First-principles data

Task: estimate the r2SCAN meta-GGA result for a substitutional gallium impurity at the germanium site (Ga<sub>Ge</sub>) in PtPdGeSi (Pmn2<sub>1</sub>) (12.5% Ga-doped).
Answer: a-axis length 3.563 Å, length of lattice vector b 5.734 Å, c-axis lattice parameter 6.108 Å, average distance from the dopant site to its 8 nearest neighbors 2.676 Å and change in cell volume per atom -0.286 %

Q: What does DFT (PBE) give for the (11-20) surface of Pb<sub>2</sub>SeTe (R-3m) (d<sub>slab</sub> = 6.8 Å)?
A: The specific surface energy is 0.45 J m-2.

Task: estimate the DFT (PBEsol) result for a 2D sheet of Sc<sub>2</sub>Se<sub>2</sub>Te.
Answer: electron affinity 4.68 eV

Q: What does DFT (PBEsol) give for InAl<sub>2</sub>GaO<sub>6</sub> (R3)?
A: The heat of formation is -2.39 eV/atom.

Q: What does DFT-LDA give for the (11-20) surface of dicalcium nitride (R-3m) (d<sub>slab</sub> = 8.9 Å)?
A: The workfunction is 2.26 eV.
Measurements on Ca2N (R-3m) find a work function of 2.6 eV (plane perpendicular to the anionic electron layer).

Q: What does DFT (PBE) give for the (100) surface of WMoSi<sub>4</sub> (C2/m) (d<sub>slab</sub> = 15.7 Å)?
A: The mean nearest-neighbour (NN) spacing is 2.579 Å, the slab thickness between the outermost nuclei is 14.26 Å and the closest atom–atom distance is 2.531 Å.

Q: What does PET-OMat-S (machine-learned potential) give for a neutral As vacancy in LiFeAs (P4/nmm) (24-atom cell, from the pure elements)?
A: The formation energy is 2.62 eV.

Q: What does PBE+D3(BJ) give for a sheet of W2S3Se (Pm) (1 layer)?
A: The electron affinity is 3.67 eV.

Q: What does HSE06 hybrid DFT give for CdZnGeO<sub>4</sub> (Pmma)?
A: The calculated bandgap energy is 2.16 eV.

Q: What does HSE06 hybrid DFT give for a 2D sheet of GeSb<sub>2</sub>Se<sub>2</sub>Te<sub>2</sub> (R3m) (1 ML) (remark: doubtful)?
A: The electron affinity is 4.83 eV.

Task: estimate the PET-MAD-S 1.6+D3(BJ) (machine-learned potential) result for tungsten disulphide (P6<sub>3</sub>/mmc).
Answer: V/N 18.0 Å³ per atom
In experiments on it, the volume is 17.68 Å³/atom (diffraction).

Task: estimate the r²SCAN+D3(BJ) result for P substituting for Te (site 1 of 4) in MoTe4Br (P-1) (1 in 16).
Answer: calculated maximum gap around the Fermi energy 0.828 eV and calculated ε(lowest unoccupied) − ε(highest occupied) 0.000 eV